Q: What does GGA-PBE give for V3HfO8 (No. 65)?
A: The formation enthalpy is -2.62 eV per atom.

Task: estimate the GGA-PBEsol result for Ge7Si (No. 156) (-2.25% strain along the [11-20] axis, no transverse cell relaxation) (remark: without LO-TO splitting).
Answer: highest Γ-point phonon frequency 397 cm⁻¹

Task: estimate the GW (G0W0 from PBE) result for SnSi3 (No. 160).
Answer: calculated energy gap 0.60 eV

When TiCaO3 (Pnma) is measured, the volume is 11.17 Å³/atom (diffraction).
Q: What does PBEsol+U give for TiCaO3 (No. 160)?
A: The atomic volume is 11.5 Å³ per atom.

Q: What does GW (G0W0 from PBE) give for Sb2STe2 (No. 160) (at p = 1.5 GPa) (remark: doubtful: the step to a band edge, which was taken from another method's bands, may not hold here)?
A: The calculated E_g (direct) is 0.416 eV.

Task: estimate the GGA-PBE result for VLaSb3 (No. 57).
Answer: cell parameter a 13.51 Å, unit cell dimension b 6.311 Å and lattice parameter c 6.093 Å

Task: estimate the rSCAN result for AuLi2Ge (No. 216).
Answer: calculated energy gap 0.00 eV

Q: What does GGA-PBEsol give for MnNiP2S6 (C2) (remark: doubtful: it includes the strain energy of another functional's geometry)?
A: The formation enthalpy is -0.33 eV per atom.

Task: estimate the GGA-PBEsol result for In7N2P3As2 (No. 8) (-1% (010) biaxial strain).
Answer: elastic strain energy 2.059 meV atom⁻¹ and mean in-plane normal stress in the tension-positive convention -1.403 GPa

Q: What does PW91 give for Ti2Zr3N5 (No. 139)?
A: The atomic volume is 11.3 Å³ per atom.

Q: What does GGA-PBEsol give for TaLuO4 (No. 30) (with the lattice vectors of ScTaO4) (remark: doubtful)?
A: The mean distance d_avg of the 6 nearest atoms from the Lu site is 2.162 Å.

Q: What does GGA-PBE give for PbGe3O8 (Cmmm)?
A: The bulk modulus K is 168 GPa.